With r²SCAN-L, we obtain for orthorhombic ZnSiN$_2$ a volume of 10.3 A^3/atom.
With PET-OMat (a learned potential that was trained on PBE), at its own relaxed structure and not DFT's, we obtain for pyrite FeS$_2$ a volume of 13.0 A^3/atom. As measured, FeS2 (Pa-3) has a volume of 13.24 Å³/atom (diffraction).
With G0W0 from r²SCAN, we obtain for pyrochlore Sn$_2$Ta$_2$O$_7$ (r2SCAN-optimized structure) a theoretical electronic band gap of 2.68 eV.
Calculations on KVO$_3$ (Pbcm) with HSE06 yield a volume of 16.3 A^3/atom. In the lab, KVO3 (Pbcm) shows a volume of 15.87 Å³/atom (diffraction).
With optB86b-vdW, we obtain for dhcp La a unit-cell parameter a of 3.692 Å and a length of lattice vector c of 11.812 Å. In the lab, it shows a = 3.76 Å (hcp).
Calculations on Ba$_2$Cu$_3$O$_4$Cl$_2$ (I4/mmm) with r²SCAN+D3 yield a unit-cell parameter a of 5.490 Å and a length of lattice vector c of 13.857 Å. In experiments on it, a = 5.514, c = 13.824 Å (polycrystal, 298 K, XRD Rietveld refinement).
Calculations on barite-type PbSO$_4$ with AM05 yield a unit-cell parameter a of 8.492 Å, a b of 5.457 Å and a length of lattice vector c of 7.058 Å. Measurements on it find a = 8.48 Å (synchrotron powder XRD, on the paper's own axes).
Calculations on Hf$_2$SnC MAX phase (P6$_3$/mmc) with rev-vdW-DF2 yield an orientation-averaged shear modulus G of 89.4 GPa, a Young's modulus (isotropic average) of 223 GPa, an isotropic transverse contraction ratio of 0.245, an elastic stiffness coefficient c$_{11}$ of 250 GPa, an elastic stiffness coefficient c$_{12}$ of 68.7 GPa and an elastic stiffness coefficient c$_{13}$ of 106 GPa. Experimentally, Hf2SnC (P63/mmc) has a Young's modulus of 237 GPa.
With revTPSS, we obtain for kesterite copper zinc germanium sulfide (I-4) a unit-cell parameter a of 5.319 Å and a length of lattice vector c of 10.555 Å. As measured, it has a = 5.343, c = 10.511 Å (295 K, neutron powder Rietveld refinement).
Calculations on gray antimony (Sb) with BLYP (remark: it relaxed far from the starting structure) yield a volume of 82.7 A^3/atom. When it is measured, the volume is 29.99 Å³/atom (78 K, diffraction).
With LDA, we obtain for TaCl3 (C2/m) a volume of 21.4 A^3/atom. When TaCl3 (Fd-3m) is measured, the volume is 41.17 Å³/atom (diffraction).
Calculations on Nb3Se5Cl7 (P21/m) with B3LYP (remark: it relaxed far from the starting structure) yield a volume of 59.7 A^3/atom. In the lab, it shows a volume of 24.81 Å³/atom (diffraction).
With r²SCAN+D3, we obtain for antimonselite (Sb$_2$Se$_3$) (remark: without LO-TO splitting) a highest-frequency Γ mode without LO–TO splitting of 232 cm^-1. When Sb2Se3 (Pnma) is measured, the highest zone-centre phonon is 213.3 cm⁻¹ (orthorhombic Pbnm, single crystal, Raman spectroscopy).
With RPBE, we obtain for Mn$_4$Nb$_2$O$_9$ (P$\bar{3}$c1) a volume of 12.1 A^3/atom. In the lab, it shows a volume of 11.74 Å³/atom (diffraction).
With r2SCAN, we obtain for chalcopyrite ZnSnAs$_2$ a length of lattice vector c of 11.766 Å. As measured, it has a = 5.851, c = 11.703 Å (experimental value quoted from earlier work).
With r²SCANh, we obtain for ThOTe (P4/nmm) (remark: it relaxed far from the starting structure) a unit-cell parameter a of 4.035 Å and a length of lattice vector c of 8.974 Å. Experimentally, it has a = 4.11, c = 7.52 Å.
Calculations on Ba$_3$Bi$_2$TeO$_9$ (P$\bar{3}$c1) with PBEsol yield an E$_{form}$ of -2.00 eV atom⁻¹.
With HSE06, corrected for spin-orbit coupling, we obtain for rutile SnO$_2$ a theoretical electronic band gap of 2.94 eV. As measured, it has a band gap of 3.5 eV (n-type electrode).
With HSE06, corrected for spin-orbit coupling, we obtain for langasite-type Sr$_3$Ga$_3$TaSi$_2$O$_{14}$ a theoretical electronic band gap of 5.80 eV.
Calculations on Bi$_2$Hg$_3$S$_2$Cl$_8$ (C2/m) with r²SCAN+rVV10, corrected for spin-orbit coupling yield an E$_{form}$ of -0.88 eV atom⁻¹.
Calculations on orthorhombic WTe$_2$ with rVV10 yield a unit-cell parameter a of 3.568 Å, a b of 6.374 Å and a length of lattice vector c of 14.376 Å. As measured, it has a = 6.282, c = 14.07 Å (Td orthorhombic, 300 K, powder XRD, on the paper's own axes).
With r²SCANh, we obtain for Nb$_2$AlC MAX phase (P6$_3$/mmc) (remark: the same as without the splitting, since it is a metal in r²SCANh) a maximum Gamma-point phonon wavenumber with the LO-TO correction of 644 cm^-1.
Calculations on thiospinel CuRh$_2$S$_4$ with r2SCAN yield an E$_{form}$ of -0.58 eV atom⁻¹.
With B3LYP, we obtain for RbFeMo$_2$O$_8$ (P$\bar{3}$m1) (remark: in its own antiferromagnetic order) a magnetic moment of 0.00 μB/atom.
Calculations on Pd2ZrIn (Fm-3m) with SCAN yield a volume of 17.6 A^3/atom.
With r²SCAN+rVV10, we obtain for Cs2W3O9(TeO3) (P63) a static dielectric constant ε$_0$ of 21.3.
Calculations on Hg$_7$InS$_6$Cl$_5$ (P$\bar{1}$) with PBE+D3 yield a unit-cell parameter a of 7.443 Å, a b of 10.457 Å, a length of lattice vector c of 13.827 Å, a lattice angle α of 109.13 deg, a β angle of 105.24 deg and a γ of 93.56 deg.
Calculations on Nb$_5$Ga$_3$ (I4/mcm) with BEEF-vdW yield a volume of 17.1 A^3/atom. Experimentally, it has a volume of 16.78 Å³/atom (diffraction).
With r²SCAN0, we obtain for Rb$_3$Sb$_2$Br$_9$ (P$\bar{3}$m1) a unit-cell parameter a of 7.865 Å and a length of lattice vector c of 9.666 Å. When it is measured, a = 7.939, c = 9.718 Å (diffraction).
Calculations on CsGdZnTe$_3$ (Cmcm) with r²SCAN0 (remark: in its own antiferromagnetic order) yield a magnetic moment of 0.00 μB/atom.
With PBE0, we obtain for GdPdBi (F$\bar{4}$3m) a volume of 25.3 A^3/atom.
Calculations on bütschliite K$_2$Ca(CO$_3$)$_2$ with LAK yield a volume of 13.6 A^3/atom. Experiment gives it a volume of 13.76 Å³/atom (diffraction).